When Al$_3$Zr$_4$C$_6$ (space group P6$_3$/mmc, hexagonal) is calculated with MACE-MPA-0 (machine-learned potential), the formation energy is -0.64 eV/atom.
When RbCsClI (space group P4mm, tetragonal) (biaxial ε$_∥$ = -2.4%, (001) plane) is calculated with MACE-MPA-0 (machine-learned potential), the volume is 49.2 Å³/atom.
We ran HSE06+D3(BJ) on theta-aluminium oxide (space group C2/m, monoclinic) and found that its calculated smallest direct gap is 6.563 eV. As measured, Al2O3 (α (sapphire), R-3c) has a band gap of 8.8 eV.
We ran r²SCAN on MgMn6Sn6 (space group P6/mmm) (spins alternating (0001) planes) and found that its density of states within about 0.4 eV of the Fermi level is 0.709 states/eV per atom, its largest spin moment on one atom is 3.410 μB and its energy relative to the ferromagnetic start is 42.29 meV per Mn atom. Measurements on MgMn6Sn6 (P6/mmm) find an ordered moment of 2.32 μB (powder, for Mn, 2 K, neutron diffraction).
We ran HSE06@PBE on a 2D sheet of BN (boron nitride) and found that its electron affinity is 0.99 eV.
We ran GGA-PBEsol on VOS (space group Cmmm) (at 8 GPa) and found that its magnetic moment is 0.29 μB/atom.
When HgZn$_2$STe$_2$ (space group P3m1, trigonal) is calculated with GGA-PBE, the lowest optical phonon at the zone centre (negative if imaginary) is 23.04 cm⁻¹.
We ran GGA-PBEsol on Zn2HfSnO6 (space group P2_1/c) (+3% (010) biaxial strain) and found that its electron effective mass is 0.26 m_e.
We ran GGA-PBEsol on CuNi$_2$Co$_2$ (space group R-3m, rhombohedral) (biaxial ε$_∥$ = +1.5%, (0001) plane) and found that its lattice constant a is 2.489 Å, its lattice constant c is 30.17 Å, its density is 9.191 g/cm³, its mean distance to the nearest neighbour is 2.439 Å, its shortest distance from Ni to its first shell of neighbours is 2.426 Å and its longest distance from Ni to its first shell of neighbours is 2.489 Å.
When GaAlB2N4 (space group Cm) (-3% uniaxial strain along [001]) is calculated with WC, the calculated smallest direct gap is 4.009 eV.
We ran GGA-PBEsol on GeHgSTe (space group P4/mmm) and found that its calculated band gap is 0.00 eV.
When In2GaAlO6 (space group P-6m2, hexagonal) (+3% [0001] uniaxial strain) is calculated with PBE+D4, the calculated smallest direct gap is 1.833 eV.
We ran EAM (force field) on Ni$_6$PtFe (space group P4/mmm, tetragonal) (uniaxial strain ∥ [100]: +3%) and found that its volume is 11.3 Å³/atom.
When anatase titanium(IV) oxide is calculated with GGA-PBE, the electron effective mass is 0.60 m_e. In experiments on it, the electron mass is 1 m_e (anatase, single crystal).
When Hf$_2$Y$_2$O$_5$Se$_2$ (space group I4/mmm, tetragonal) (external pressure of 4 GPa) is calculated with GGA-PBEsol (remark: doubtful), the lattice constant c is 23.82 Å.
When w-indium mononitride is calculated with GGA-PBEsol, the density is 6.887 g/cm³, the mean distance to the nearest neighbour is 2.159 Å, the lattice constant a is 3.541 Å, the lattice constant c is 5.721 Å and the mean distance from the In site to its 4 nearest neighbours is 2.161 Å. Experimentally, it has a density of 6810 kg/m³, or 6.81 g/cm³ (wurtzite, 300 K) and a = 3.544 Å (wurtzite, 300 K).
We ran GGA-PBEsol on In$_2$Cu$_2$S$_3$Se (space group C2, monoclinic) (uniaxial strain ∥ [010]: -0.5%) and found that its longest distance from In to its first shell of neighbours is 2.588 Å and its mean transverse strain is 0.202 %.
When ScBi2AlO6 (space group R3) is calculated with MACE-MPA-0 (machine-learned potential), the elastic constant C44 is 32.66 GPa, the Poisson's ratio (Hill average) is 0.232, the longitudinal speed of sound in a polycrystal is 3.485 km/s, the transverse speed of sound in a polycrystal is 2.059 km/s and the elastic Debye temperature is 276.3 K.
We ran rev-vdW-DF2 on CuCoTe$_3$ (space group C2/m, monoclinic) and found that its magnetic moment is 0.11 μB/atom.
We ran GGA-PBE on a 2D sheet of SnTiSe$_4$ (+1.2% in-plane biaxial strain) and found that its energy relative to the unstrained cell is 2.151 meV/atom and its mean in-plane stress, positive in tension is 0.828 N/m.
When zinc-blende SiGe (space group F-43m) (+2% uniaxial strain along [111], other dimensions held) is calculated with GGA-PBEsol, the mean distance to the nearest neighbour is 2.417 Å, the shortest distance from Si to its first shell of neighbours is 2.417 Å and the longest distance from Si to its first shell of neighbours is 2.439 Å.
We ran optB86b-vdW on InSc$_5$Y$_2$N$_8$ (space group C222, orthorhombic) and found that its volume is 12.4 Å³/atom.
When ZnO (space group P42/mnm) is calculated with GGA-PBEsol, the bulk modulus is 134 GPa. Experimentally, ZnO (hexagonal, P63mc) has a bulk modulus of 143 GPa (293 K, polycrystal average from single-crystal data).
We ran GGA-PBE on HfBa$_2$O$_4$ (space group I4/mmm, tetragonal) (remark: doubtful) and found that its density is 7.169 g/cm³ and its mean distance from the Hf site to its 6 nearest neighbours is 2.102 Å.